First-principles data

rock-salt YS [Fm-3m] by DFT (PBE) → density of states within about 0.2 eV of the Fermi level 0.459 states/eV per atom, mean Fermi velocity 8.639 10⁵ m/s
B2 RuTi by AM05 → density of states within about 0.2 eV of the Fermi level 0.252 states/eV per atom, mean Fermi velocity 7.373 10⁵ m/s
WTaC2 [P3m1, #156] by r2SCAN meta-GGA → density of states within about 0.2 eV of the Fermi level 0.575 states/eV per atom, mean Fermi velocity 3.827 10⁵ m/s, Drude plasma energy (mean over directions) 4.467 eV, Drude plasma energy (in the basal plane) 3.437 eV, Drude plasma energy (along c) 6.019 eV, resistivity times mean free path, ρλ (mean over directions) 11.40 10⁻¹⁶ Ω m²
Rh3Ni [P-6m2, #187] by DFT-LDA → density of states within about 0.2 eV of the Fermi level 1.751 states/eV per atom, mean Fermi velocity 2.899 10⁵ m/s
Ti [Fm-3m] by DFT (PBEsol) → density of states within about 0.2 eV of the Fermi level 1.639 states/eV per atom, mean Fermi velocity 3.589 10⁵ m/s, shear modulus (Hill average) 38.31 GPa, Young's modulus (Hill average) 103.4 GPa, elastic constant C11 140.8 GPa, elastic constant C12 102.0 GPa; vs experiment: Ti (P63/mmc): shear modulus = 43.4 GPa (single crystal, Hill average of measured single-crystal constants), Young's modulus = 107 GPa (>99% pure)
LiIrAl2 [Fm-3m] by DFT-LDA → density of states within about 0.2 eV of the Fermi level 0.382 states/eV per atom, mean Fermi velocity 7.872 10⁵ m/s
ordered AlP0.5As0.5 [R-3m, #166] by r²SCAN+D4 → density of states within about 0.2 eV of the Fermi level 0.281 states/eV per atom, mean Fermi velocity 6.957 10⁵ m/s
rock-salt ZrC [Fm-3m], +3.38% shear strain between [110] and [001] by DFT (PBEsol) → density of states within about 0.2 eV of the Fermi level 0.153 states/eV per atom, mean Fermi velocity 5.328 10⁵ m/s, Drude plasma energy (mean over directions) 3.191 eV, resistivity times mean free path, ρλ (mean over directions) 31.86 10⁻¹⁶ Ω m², energy relative to the unstrained cell 7.129 meV/atom, shear stress 5.324 GPa
NiCuGa [P3m1, #156], lattice fixed to that of NiCuAl by RPBE → density of states within about 0.2 eV of the Fermi level 0.549 states/eV per atom, mean Fermi velocity 4.861 10⁵ m/s
gamma-titanium aluminide [P4/mmm, #123] by DFT (PBEsol) → density of states within about 0.2 eV of the Fermi level 0.888 states/eV per atom, mean Fermi velocity 3.737 10⁵ m/s, shear modulus (Hill average) 73.08 GPa, Young's modulus (Hill average) 182.4 GPa, elastic constant C11 210.9 GPa, elastic constant C12 61.25 GPa; vs experiment: TiAl (γ, P4/mmm): shear modulus = 70.1 GPa, Young's modulus = 185 GPa (298 K)
HfNb2N3 [I4/mmm, #139] by LAK (remark: doubtful) → density of states within about 0.2 eV of the Fermi level 0.390 states/eV per atom
HfTa3Al2C2 [P3m1, #156] by r2SCAN meta-GGA → density of states within about 0.2 eV of the Fermi level 0.305 states/eV per atom, shear modulus (Hill average) 130.9 GPa, Young's modulus (Hill average) 320.1 GPa, elastic constant C11 355.8 GPa, elastic constant C12 110.9 GPa, elastic constant C13 116.7 GPa
TaWMoP3 [P3m1, #156] by PW91 → density of states within about 0.2 eV of the Fermi level 0.447 states/eV per atom
delta-titanium hydride [Fm-3m, #225], -4.5% isotropic strain within the (001) plane by DFT (PBEsol) → density of states within about 0.2 eV of the Fermi level 0.286 states/eV per atom, mean Fermi velocity 2.908 10⁵ m/s, Drude plasma energy (mean over directions) 3.163 eV, Drude plasma energy (in the basal plane) 3.357 eV, Drude plasma energy (along c) 2.735 eV, resistivity times mean free path, ρλ (mean over directions) 17.88 10⁻¹⁶ Ω m²
rock-salt NbC [Fm-3m], -0.75% uniaxial strain along [001] by PW91 → density of states within about 0.2 eV of the Fermi level 0.362 states/eV per atom, mean Fermi velocity 8.163 10⁵ m/s
AlB2-type VB2 [P6/mmm], +0.75% uniaxial strain along [11-20] by r2SCAN meta-GGA → density of states within about 0.2 eV of the Fermi level 0.381 states/eV per atom, mean Fermi velocity 5.093 10⁵ m/s, Drude plasma energy (mean over directions) 6.153 eV, resistivity times mean free path, ρλ (mean over directions) 7.235 10⁻¹⁶ Ω m², energy relative to the unstrained cell 0.901 meV/atom, uniaxial stress, positive in tension 4.922 GPa